DFT (LDA) gives Sc4InGaN6 (C2/m) (-4.5% biaxial strain in the (001) plane) (remark: doubtful) a hole effective mass (harmonic mean over directions) of 0.393 m₀. hybrid DFT (HSE06) predicts that a two-dimensional (2D) nanosheet of caesium sulfide has a calculated bandgap energy of 1.92 eV. PET-OMat-S (machine-learned potential) predicts that TiMn2 Laves phase (+2% biaxial strain in the (0001) plane) has an average volume per atom of 12.9 Å³/atom. Experimentally, unstrained TiMn2 (P63/mmc) has a volume of 13.27 Å³/atom (diffraction). GW (G₀W₀@PBE) gives ordered Al1.5Ga0.5S3 (R3) (+1.5% uniaxial strain along [0001]) a calculated bandgap energy of 2.70 eV. DFT-PBE predicts that LuGe2TaO6 (Fm-3m) has a hole effective mass (harmonic mean over directions) of 0.991 m₀. DFT-PBE gives BePtO3 (Cmcm) (at 4 GPa) a ρ_calc of 7.143 g/cm^3, a nearest-neighbor distance averaged over all atoms of 1.742 Å and an average distance from the Be site to its 2 nearest neighbors of 1.666 Å. DFT (LDA) predicts that NbW2Mo3 (C2/m) (-0.8% biaxial strain in the (001) plane) has an electronic DOS in a window of about ±0.2 eV centered on the Fermi energy of 0.479 states/eV per atom, an energy difference ΔE with respect to the unstrained lattice of 3.647 meV/atom and a mean in-plane stress σ_∥ (positive = tensile) of -4.347 GPa. revPBE+D3(BJ) gives Ga4Sn3Pb (I-42m) (remark: doubtful) an electronic DOS in a window of about ±0.2 eV centered on the Fermi energy of 0.490 states/eV per atom. DFT-PBE predicts that BAlAsSb (R3m) has an electron effective mass of 0.34 m₀. r2SCAN+rVV10 gives CoNi3GeSi3 (Pm) an electronic DOS in a window of about ±0.2 eV centered on the Fermi energy of 0.258 states/eV per atom. PET-OMAD-S (machine-learned potential) gives ordered InAs0.25Sb0.75 (P-4m2) (at 1 GPa) an average volume per atom of 32.2 Å³/atom. DFT-PBEsol gives ordered AlP0.5As0.5 (R3m) a configurational energy (P-4m2 ordering taken as zero) of 1.456 meV/atom. SevenNet-l3i5 (machine-learned potential) gives ordered Cd0.25Zn0.75O (P3m1) an average volume per atom of 13.5 Å³/atom. LDA (VWN) gives Ba2N (R-3m) a calculated bandgap energy of 0.00 eV. In experiments on it, the band gap is 0 eV (metallic, no gap). DFT-PBE predicts that Sn4SSeTe2 (Pmm2) has an average volume per atom of 29.9 Å³/atom. DFT-PBEsol predicts that HgZn3S2Te2 (P3m1) (-1% biaxial strain in the (0001) plane) has an average volume per atom of 24.6 Å³/atom.